First-principles data

Crystal  Symmetry  System  expt.  Theory  Remark  Result
CdSnBr6  R-3  -  -  r2SCAN+rVV10  -  volume 29.1 Å³ per atom
ordered Sn0.125Si0.375Ge0.5  R3m  -  -  HSE12s+SOC  -  calculated smallest direct gap 0.294 eV
Ir8PdPt  P4/m  -  -  PBEsol+DMFT  -  largest lasting moment of a d shell in the paramagnet 0.047 μB; largest instantaneous moment of a d shell 0.848 μB; mass enhancement of the quasiparticles 1.008
NbGe2  Fddd  -  -  HSE06 hybrid DFT  -  density of states within about 0.2 eV of the Fermi level 0.263 states/eV per atom; shear modulus (Hill average) 105.6 GPa; Young's modulus (Hill average) 258.1 GPa; Poisson's ratio (Hill average) 0.223; longitudinal speed of sound in a polycrystal 6.016 km/s; transverse speed of sound in a polycrystal 3.593 km/s
ordered HgS0.8Se0.2  I4/mmm  -  -  DFT (PBEsol)  -  formation energy -0.06 eV per atom
Ba2LaRuO6  P-1  8 GPa  -  DFT (PBEsol)  not the ground state; without LO-TO splitting  highest zone-center phonon 777 cm⁻¹
D019 Fe3Sn  P63/mmc  -  volume 13.98 Å³/atom (diffraction)  r2SCAN+rVV10  -  volume 14.0 Å³ per atom
ScAlO3  P21/m  -  ScAlO3 (perovskite, Pnma): density 4.28 g/cm³  HSE06 hybrid DFT  -  lattice constant a 5.155 Å; lattice constant b 3.234 Å; lattice constant c 7.428 Å; density 3.371 g/cm³; mean distance to the nearest neighbour 1.846 Å; β of the conventional cell 107.4 °
Rb2TeO2F4  I4/m  -2.4% uniaxial strain along [001]  -  HSE06 hybrid DFT  -  calculated band gap 5.32 eV
CuSc2O  R3m  under biaxial strain of +1.5% in the (0001) plane  -  HSE06 hybrid DFT  -  volume 15.0 Å³ per atom
Zr3Mn2Pd  P4/mmm  -  -  SevenNet-0 (machine-learned potential)  -  formation energy -0.31 eV per atom
Ru2CoAl4  R-3m  +2% uniaxial strain along [11-20], other dimensions held  -  r2SCAN meta-GGA  -  density of states within about 0.2 eV of the Fermi level 0.504 states/eV per atom; energy relative to the unstrained cell 4.840 meV/atom; uniaxial stress, positive in tension 5.369 GPa
Pt2Si  I4/mmm  -  volume 15.49 Å³/atom (diffraction)  DFT-LDA  -  volume 14.0 Å³ per atom
Al5PSb4  I-4  -1.2% biaxial strain in the (001) plane  -  r2SCAN meta-GGA  -  volume 27.1 Å³ per atom
KTaO3  Pm-3m  -1% uniaxial strain along [111]  -  r2SCAN meta-GGA  doubtful  lowest optical phonon at the zone centre (negative if imaginary) 36.54 cm⁻¹
MnNiCu2  I4/mmm  lattice fixed to that of MnPtCu2  -  r2SCAN meta-GGA  -  mean distance to the nearest neighbour 2.644 Å; mean distance from the Ni site to its 12 nearest neighbours 2.655 Å